First-principles data

r2SCAN meta-GGA predicts that B19 VPt in Pmma has a volume of 14.3 Å³/atom. When VPt (P4/mmm) is measured, the volume is 14.08 Å³/atom (diffraction).
r2SCAN+rVV10 predicts that the (10-11) surface plane of Sc2MnCo3 in P63/mmc, No. 194 has a surface energy of 2.27 J/m2.
r2SCAN meta-GGA gives Ba2Ge in P-62m, No. 189 a magnetic moment of 0.00 μB/atom.
r2SCAN+U gives Cu3NiO4 in Pmma a density of 6.53 g/cm³ and an energy above competing phases of 64 meV/atom.